Computed values

When MnRuO3 [R-3] is calculated with r2SCAN+U, the total magnetic moment per atom is 0.60 μ_B/atom.
We ran DFT-HSE06 on copper aluminium ditelluride [I-42d] and found that its total magnetic moment per atom is 0.00 μ_B/atom.
We ran DFT-PBE on KB2H7 [C2] and found that its total magnetic moment per atom is 0.00 μ_B/atom.
When BaTaS3 [P63/mmc] is calculated with r2SCAN+rVV10, the total magnetic moment per atom is 0.00 μ_B/atom.
We ran DFT-PBE on Ba2PtTe2 [Ibam] and found that its total magnetic moment per atom is 0.00 μ_B/atom.
We ran r2SCAN+rVV10 on Cs2AgF4 [Cmce] (remark: the magnetic order is undecided) and found that its total magnetic moment per atom is 0.14 μ_B/atom. When it is measured, the saturation moment per atom is 0.1143 μB (K2NiF4-type layered perovskite, powder, 5 K, field-magnetization scan).
We ran r2SCAN+rVV10 on Hf2Ta3C3Br [P-3m1] and found that its total magnetic moment per atom is 0.00 μ_B/atom.
When CuFeO(AsO4) [Pnma] is calculated with DFT-r2SCAN, the total magnetic moment per atom is 0.00 μ_B/atom.
When Pb2HfTiO6 [R3m] is calculated with DFT-HSE06, the total magnetic moment per atom is 0.00 μ_B/atom.
When Zr4Ru7Ge6 [Im-3m] is calculated with DFT-r2SCAN, the total magnetic moment per atom is 0.00 μ_B/atom.
We ran r2SCAN+rVV10 on Tl3PaSe4 [I-43m] and found that its total magnetic moment per atom is 0.00 μ_B/atom.
We ran r2SCAN+rVV10 on Mg3W2Cl12 [P-31m] and found that its total magnetic moment per atom is 0.35 μ_B/atom.